Computed values

trigonal Te (tellurium) in P3_121, #152 was studied in r2SCAN, where its mean atomic volume equals 36.2 Å3/atom. Experiment gives it a volume of 34.00 Å³/atom (diffraction). Within PBEsol, cubic Nb2CrMn in Fm-3m, #225 is found to have a mean atomic volume of 14.1 Å3/atom. Within HSE06, orthorhombic Zn2SnGeN4 in Pmn2_1, #31 (under biaxial strain of +1.5% in the (010) plane) is found to have a mean atomic volume of 12.6 Å3/atom. Within BEEF-vdW, Nb8Ta3AlMo4 in Pm-3m is found to have a mean atomic volume of 17.5 Å3/atom. monoclinic Pb3GeO8 in P2, #3 (under biaxial strain of -3% in the (001) plane) was studied in PBEsol, where its mean atomic volume equals 12.2 Å3/atom. Within PBEsol, monoclinic Ba3Ag3AuIn2 in Cm, #8 (under biaxial strain of +0.5% in the (100) plane) is found to have a mean atomic volume of 28.8 Å3/atom. Within HSE06, cubic Cr6AlP in Pm-3, #200 is found to have a mean atomic volume of 11.1 Å3/atom. Within LDA, monoclinic AuSi4Sb2 in C2/m, #12 (under biaxial strain of -1% in the (001) plane) is found to have a mean atomic volume of 20.5 Å3/atom. Within rev-vdW-DF2, hexagonal HgP2 in P6_3/mmc, #194 (under biaxial strain of +1% in the (0001) plane) is found to have a mean atomic volume of 23.0 Å3/atom. FeB in P-6m2 (+1.5% uniaxial strain along [1-100]) was studied in PBEsol, where its mean atomic volume equals 8.0 Å3/atom. Measurements on unstrained FeB (Pnma) find a volume of 8.23 Å³/atom (300 K, diffraction). tetragonal Al3Mo2Cu in P4/mmm, #123 (under biaxial strain of -2% in the (001) plane) was studied in PBEsol, where its mean atomic volume equals 14.3 Å3/atom. Within HSE06+D3, monoclinic C7H5FO2 (fluorobenzoic acid) in P2_1, #4 is found to have a mean atomic volume of 9.8 Å3/atom.